formula  space group  functional  magnetic moment per atom [μ_B/atom]  experiment
ThPt6B2  R-3m  r²SCAN  0.00  -
TaNaO2  P6_3/mmc  r2SCAN+rVV10  0.00  -
indium monotelluride-I  -  r2SCAN+rVV10  0.00  -
La2LiHO3  Immm  r²SCAN  0.00  -
RhBiS  P2_13  r2SCAN+rVV10  0.00  -
cesium hexafluoroplatinate(IV) (Cs2PtF6)  Fm-3m  PBE0  0.00  -
FeCuSb  P4/nmm  r²SCAN  0.87  saturation moment per atom 0.5667 μB (polycrystal, 2 K, SQUID magnetometry)
ZnPt  Pm-3m  GGA-PBE  0.00  -